Simulation summary

## Ag<sub>5</sub>Ba (space group F-43m)
DFT (r2SCAN) results
volume: 21.9 Å³ per atom
experimental value: Ag5Ba (P6/mmm): volume = 21.94 Å³/atom (diffraction)

## InSb<sub>2</sub>Se (space group P2<sub>1</sub>/m)
r2SCAN+rVV10 results
electrons per atom (filled shells, In 5s): 1.2
band centre from the Fermi level (filled shells, In 5s): -5.44 eV
electrons per atom (filled shells, In 5p): 1.6
electrons per atom (filled shells, Sb 5s): 1.7
band centre from the Fermi level (filled shells, Sb 5s): -9.14 eV
electrons per atom (filled shells, Sb 5p): 3.2

## Ge<sub>2</sub>Rh<sub>2</sub>Tb (space group I4/mmm)
DFT (r2SCAN) results
mean Bader basin volume (Tb): 17.0 Å³
mean Bader basin volume (Rh): 18.4 Å³
mean Bader basin volume (Ge): 16.6 Å³

## Rb2Pt(H2O2)(CN)4 (space group C2/c)
r2SCAN shifted to the HSE06 gap results
refractive index at long wavelengths: 1.77
electronic permittivity: 3.12
refractive index at 589 nm: 1.90
birefringence at long wavelengths: 0.019
birefringence at 589 nm: 0.264
onset of direct absorption at 1 per μm: 2.59 eV